{"formula": "ordered Mg0.25Cd0.75S0.5Se0.5", "sg": "Amm2", "case": "neutral selenium on the sulfur site (Se(S)) (next to 4 Cd), 32 atoms per supercell", "xc": "DFT (r2SCAN)", "calculated widest gap near the Fermi level [eV]": 1.633, "calculated gap between filled and empty levels [eV]": 1.633}
{"formula": "CdI3", "sg": "C2", "xc": "r2SCAN+rVV10", "calculated widest gap near the Fermi level [eV]": 2.159, "calculated gap between filled and empty levels [eV]": 2.159}
{"formula": "hexagonal lithium peroxide", "case": "bromine substituting for lithium (Br(Li)) (site 2 of 2), 1 in every 16 substituted", "xc": "DFT (PBEsol)", "calculated widest gap near the Fermi level [eV]": 1.716, "calculated gap between filled and empty levels [eV]": 1.716, "experiment": "undoped LiO (P63/mmc): optical gap 3.0 eV (powder, 295 K, UV/Vis diffuse reflectance)"}
{"formula": "Mg3NiO4", "sg": "Pm-3m", "case": "iron substituting for nickel (Fe(Ni)), 1 in every 8 substituted", "xc": "hybrid DFT (HSE06)", "remark": "doubtful", "calculated widest gap near the Fermi level [eV]": 2.816}
{"formula": "Ca2Ga2O5", "sg": "Ima2", "case": "carbon substituting for oxygen (C(O)) (4-fold site), 1 in every 20 substituted", "xc": "DFT (r2SCAN)", "calculated widest gap near the Fermi level [eV]": 1.865, "calculated gap between filled and empty levels [eV]": 1.865}
{"formula": "Ga3BN3P", "sg": "P3m1", "xc": "DFT (PBEsol)", "calculated widest gap near the Fermi level [eV]": 0.358, "calculated gap between filled and empty levels [eV]": 0.358}
{"formula": "chalcopyrite zinc tin arsenide", "case": "titanium substituting for tin (Ti(Sn)), 1 in every 8 substituted", "xc": "hybrid DFT (HSE06)", "calculated widest gap near the Fermi level [eV]": 1.075, "calculated gap between filled and empty levels [eV]": 1.075, "experiment": "undoped ZnSnAs2 (I-42d): band gap 0.7 eV"}
{"formula": "MnGa2S2Se2", "sg": "P1", "xc": "HISS", "calculated widest gap near the Fermi level [eV]": 3.271, "calculated gap between filled and empty levels [eV]": 3.271, "largest spin moment on one atom [μB]": 4.535}
{"formula": "Na4RuH6", "sg": "R-3c", "case": "Ir substituting for Ru, 1 in 4", "xc": "DFT (PBEsol)", "calculated widest gap near the Fermi level [eV]": 1.709, "calculated gap between filled and empty levels [eV]": 0.000}
{"formula": "magnesium selenate", "sg": "I-4", "case": "niobium substituting for selenium (Nb(Se)), 1 in every 8 substituted", "xc": "hybrid DFT (HSE06)", "remark": "doubtful: the cells may be in different spin or electronic states, so their differences needn't come from the stated change", "calculated widest gap near the Fermi level [eV]": 4.954, "calculated gap between filled and empty levels [eV]": 0.000}
{"formula": "Cs2AuSb", "sg": "Cmcm", "case": "As substituting for Sb, 1 in 8", "xc": "TPSSh", "calculated widest gap near the Fermi level [eV]": 1.700, "calculated gap between filled and empty levels [eV]": 1.700}
{"formula": "AlVO4", "sg": "F-43m", "xc": "hybrid DFT (HSE06)", "calculated widest gap near the Fermi level [eV]": 4.961, "calculated gap between filled and empty levels [eV]": 4.961}